Calculated properties

crystal	space group	system	theory	remark	result	measured
vanadium sulfide V₂S₅	P2₁/m	+0.5% uniaxial deformation along [010]	r2SCAN+D3(BJ)	-	a 7.487 angstrom; lattice parameter b 4.488 angstrom; lattice parameter c 8.353 angstrom; density 3.104 g/cm^3; ⟨dNN⟩ 2.154 angstrom; shortest V–neighbor distance in the first coordination shell 2.027 angstrom	unstrained V2S5 (phase not stated): density 3 g/cm³ (288 to 298 K)
SiO2	Cc	-	hybrid DFT (HSE06)	-	a 5.102 angstrom; lattice parameter b 8.775 angstrom; lattice parameter c 8.393 angstrom; density 2.125 g/cm^3; ⟨dNN⟩ 1.605 angstrom; lattice angle β of the conventional cell 91.21 °	a = 18.54, b = 4.99, c = 23.83 Å (X-ray diffraction, on the paper's own axes), density 2.3 g/cm³ (tridymite)
intermetallic La₂YNi₉	R3̄m	-	DFT (r2SCAN)	-	a 4.940 angstrom; lattice parameter c 24.98 angstrom; density 8.442 g/cm^3; ⟨dNN⟩ 2.546 angstrom; shortest Ni–neighbor distance in the first coordination shell 2.418 angstrom; longest Ni–X distance (X = first-shell neighbor) 2.615 angstrom	-
Bi₂AsTe	R3̄m	-	DFT (r2SCAN)	-	a 4.515 angstrom; lattice parameter c 20.48 angstrom; density 8.551 g/cm^3; ⟨dNN⟩ 3.063 angstrom	-
WNb₃S₇Te	Pm	-	r2SCAN+rVV10	-	a 5.789 angstrom; lattice parameter b 3.345 angstrom; lattice parameter c 12.60 angstrom; density 5.545 g/cm^3; ⟨dNN⟩ 2.469 angstrom; lattice angle β of the conventional cell 90.29 °	-
molybdenum cobalt silicide MoCo₃Si₄	R3	biaxial ε∥ = -0.5%, (0001) plane	DFT (r2SCAN)	-	a 6.344 angstrom; lattice parameter c 8.048 angstrom; density 6.839 g/cm^3; ⟨dNN⟩ 2.305 angstrom; shortest Co–neighbor distance in the first coordination shell 2.288 angstrom; longest Co–X distance (X = first-shell neighbor) 2.872 angstrom	-
molybdenum copper boride MoCu₂B₄	Immm	+1.5% uniaxial deformation along [010]	DFT (r2SCAN)	-	a 3.040 angstrom; lattice parameter b 3.249 angstrom; lattice parameter c 12.69 angstrom; density 7.054 g/cm^3; ⟨dNN⟩ 1.948 angstrom; shortest Cu–neighbor distance in the first coordination shell 2.148 angstrom	-
Ni₂SiGe	Fm3̄m	under 4 GPa	DFT (r2SCAN)	-	a 5.695 angstrom; density 7.844 g/cm^3; ⟨dNN⟩ 2.466 angstrom; shortest Si–neighbor distance in the first coordination shell 2.466 angstrom; longest Si–X distance (X = first-shell neighbor) 2.466 angstrom; volume strain εV -2.203 %	-
intermetallic Pd₄Ag₂Hg	Immm	-	DFT (r2SCAN)	-	a 2.936 angstrom; lattice parameter b 3.827 angstrom; lattice parameter c 20.28 angstrom; density 12.27 g/cm^3; ⟨dNN⟩ 2.807 angstrom	-
Sc₅CuSe₆S₂	R3m	biaxial ε∥ = +1%, (0001) plane	hybrid DFT (HSE06)	-	a 7.825 angstrom; lattice parameter c 18.89 angstrom; density 4.110 g/cm^3; ⟨dNN⟩ 2.517 angstrom; shortest Sc–neighbor distance in the first coordination shell 2.455 angstrom; longest Sc–X distance (X = first-shell neighbor) 2.758 angstrom	-
yttrium tantalum oxide YTa₇O₁₉	P6̄c2	biaxial ε∥ = +1.5%, (0001) plane	DFT (r2SCAN)	-	a 6.304 angstrom; lattice parameter c 19.74 angstrom; density 8.112 g/cm^3; ⟨dNN⟩ 1.988 angstrom; shortest Y–neighbor distance in the first coordination shell 2.410 angstrom; longest Y–X distance (X = first-shell neighbor) 2.609 angstrom	-
Cs2SnCl3Br	I4mm	-	DFT (r2SCAN)	-	a 5.550 angstrom; lattice parameter c 17.78 angstrom; density 3.462 g/cm^3; ⟨dNN⟩ 3.022 angstrom	-
2H-NbSe₂	-	-	r2SCAN+D3(BJ)	doubtful: a label or description may not fit the structure that was computed	a 3.457 angstrom; lattice parameter c 12.89 angstrom; density 6.246 g/cm^3	a = 3.44 Å, density 6.3 g/cm³ (hexagonal, 298 K)
intermetallic Fe₇Ir	P4/mmm	-	DFT (PBEsol)	-	a 4.030 angstrom; lattice parameter c 5.702 angstrom; density 10.46 g/cm^3; ⟨dNN⟩ 2.455 angstrom	-
BiAs₇S₁₂	Pm	-	r2SCAN+D3(BJ)	-	a 11.00 angstrom; lattice parameter b 3.586 angstrom; lattice parameter c 11.35 angstrom; density 4.148 g/cm^3; ⟨dNN⟩ 2.315 angstrom; lattice angle β of the conventional cell 90.86 °	-
intermetallic Nb₆InGa	Pm3̄	+1.2% uniaxial deformation along [111]	DFT (r2SCAN)	-	a 5.237 angstrom; density 8.578 g/cm^3; ⟨dNN⟩ 2.636 angstrom; mean transverse normal strain -0.469 %	-